compound	symmetry	system	method	remark	result	expt.
MgNiC2O6	R-3, rhombohedral	-	DFT-PBEsol	-	elastic constant C44 61.09 GPa; largest spin moment on one atom 1.575 μB; Poisson's ratio (Hill average) 0.267; longitudinal speed of sound in a polycrystal 7.701 km/s; transverse speed of sound in a polycrystal 4.342 km/s; elastic Debye temperature 690.8 K	-
C7H5Br2NO2	P-1, triclinic	-	rVV10	-	volume 12 Å³/atom	volume 12.35 Å³/atom (293 K, diffraction)
Ta4ZnTlC2	P-6m2, hexagonal	-	DFT-r2SCAN	-	density 14.01 g/cm³; mean distance to the nearest neighbour 2.366 Å; lattice constant a 3.152 Å; lattice constant c 14.02 Å; mean distance from the Tl site to its 12 nearest neighbours 3.100 Å	-
HfIrCu	Cmcm, orthorhombic	-	DFT-r2SCAN	-	density of states within about 0.2 eV of the Fermi level 0.561 states/eV per atom; shear modulus (Hill average) 69.45 GPa; Young's modulus (Hill average) 186.4 GPa; Poisson's ratio (Hill average) 0.342; longitudinal speed of sound in a polycrystal 4.394 km/s; transverse speed of sound in a polycrystal 2.154 km/s	-
cesium lead bromide	P4/mbm, tetragonal	-3% [001] uniaxial strain, lateral dimensions fixed	r2SCAN+D3(BJ)	-	hole mass (harmonic mean over directions) 0.207 m_e	unstrained CsPbBr3 (Pnma): hole mass 0.24 m_e (single crystal, angle-resolved photoelectron spectroscopy)
Rb2AgRuF6	Fm-3m, cubic	-	DFT-PBEsol	doubtful: the average over energy may be far from the value at the Fermi level itself, and can even change the other way	density of states within about 0.2 eV of the Fermi level 0.830 states/eV per atom	-
HfNb3Co8Al4	Pm-3m	-	DFT-r2SCAN	-	density of states within about 0.4 eV of the Fermi level 0.305 states/eV per atom; spin polarisation near the Fermi level 91.39 %; largest spin moment on one atom 1.068 μB	-
FeAlSn	I4mm	-	r2SCAN+SOC	-	net moment 0.3 μB/atom	-
FeSi5	I4/mcm, tetragonal	-	MS-PBEl	-	density of states within about 0.4 eV of the Fermi level 0.466 states/eV per atom	-
Ni8SbP2	C2/m, monoclinic	-	PET-OMat-S (machine-learned potential)	-	energy of formation -0.3 eV/atom	-
Rh5Al3	Cmmm, orthorhombic	+2% (010) biaxial strain	CHGNet 0.3.0 (machine-learned potential)	-	volume 14 Å³/atom	-
Pb2CdSn3S6	C2/m	-3% uniaxial strain along [100]	PET-OMAD-S (machine-learned potential)	-	energy relative to the unstrained cell 4.944 meV/atom; uniaxial stress, positive in tension -2.062 GPa	-
Ca2WSeO8	P2/c, monoclinic	uniaxial strain ∥ [100]: +1.5%	DFT-r2SCAN	-	hole mass (harmonic mean over directions) 2.349 m_e; energy relative to the unstrained cell 0.797 meV/atom; uniaxial stress, positive in tension 1.540 GPa	-
Au5Zn4Ge	P4/mmm, tetragonal	under an applied pressure of 16 GPa	mBEEF	-	density of states within about 0.2 eV of the Fermi level 0.208 states/eV per atom	-
LaCoSb	I4_1md, tetragonal	at the lattice parameters of LaCoAs	DFT-PBEsol	-	density of states within about 0.2 eV of the Fermi level 0.922 states/eV per atom	-
NbW2Se4Te2	P3m1, trigonal	-	rVV10	-	volume 24 Å³/atom	-
In6AlSb7	R3, rhombohedral	-	HISS	-	calculated smallest direct gap 1.000 eV; hole mass (harmonic mean over directions) 0.110 m_e	-
Pb2MgSn2Te5	R-3m, rhombohedral	-	PET-OMat-S (machine-learned potential)	-	shear modulus (Hill average) 18.30 GPa; Young's modulus (Hill average) 47.42 GPa; elastic constant C11 59.34 GPa; elastic constant C12 24.63 GPa; elastic constant C13 30.93 GPa; elastic constant C33 55.88 GPa	-
ZnCuSn2O6	R3, rhombohedral	-	DFT-PBEsol	-	volume 11 Å³/atom	-
C4Br2F6Te	C2/c	at 6 GPa	rVV10	-	hole mass (harmonic mean over directions) 1.604 m_e	-
TiRh2Al	Fm-3m, cubic	-	rVV10	-	calculated band gap 0.0 eV	-
NaAuSe	Cmme	-	N12	without LO-TO splitting	top optical phonon 237 cm-1	-
Zr3Ir2PdZnIn2	Amm2, orthorhombic	-	DFT (LDA)	-	density of states within about 0.2 eV of the Fermi level 0.568 states/eV per atom	-
Mn2SeTe	P3m1, trigonal	-	HISS	not the ground state	net moment 2.5 μB/atom	-